At the r2SCAN level, AsPO₄ (Cmcm) shows a calculated band gap of 4.22 eV. At the SevenNet-0 (machine-learned potential) level, B₆N₅P (Pmm2) shows a formation energy of -0.81 eV/atom. According to r2SCAN, CaCu2Sn2 (C2/m) (-1% uniaxial strain along [001]) has a longest distance from Ca to its first shell of neighbours of 3.842 Å and a mean transverse strain of 0.342 %. According to PBEsol, NbRu7 (Fmm2) has a lowest optical phonon at the zone centre (negative if imaginary) of 131.8 cm⁻¹, an electron-phonon coupling constant λ of 0.592 and an electrons' mean free path at 300 K of 4.976 nm. At the r2SCAN+SOC level, BaTiN₂ (I4̄2d) (at p = 20 GPa) shows a volume of 14.6 Å³/atom. At the HSE06 level, Mn₂As₃P₅ (P1) shows an electron effective mass of 0.58 m_e. According to HSE06+D3, H₃OBr (R3m) has a lowest optical phonon at the zone centre (negative if imaginary) of 155.9 cm⁻¹. At the r2SCAN+D3(BJ) level, silver zinc phosphate (I4̄) (+1.6% biaxial (001) strain at constant perpendicular cell length) shows a static dielectric constant of 6.8. At the v2-sregTM level, copper(II) oxide (R3m) shows a density of states within about 0.2 eV of the Fermi level of 1.169 states/eV per atom. According to r2SCAN+D3(BJ), HfMo2O8 (P-3m1) (-1.2% biaxial strain in the (0001) plane) has a volume of 15.9 Å³/atom. According to RPA@r2SCAN, Na₂LiO₃ (Cm) has a formation energy of -1.33 eV/atom. In experiments on unstrained ZrO2 (P42/nmc), the volume is 11.16 Å³/atom (diffraction). According to PBEsol, ZrO2 (P42/nmc) (-2% biaxial strain in the (100) plane) has a volume of 10.8 Å³/atom.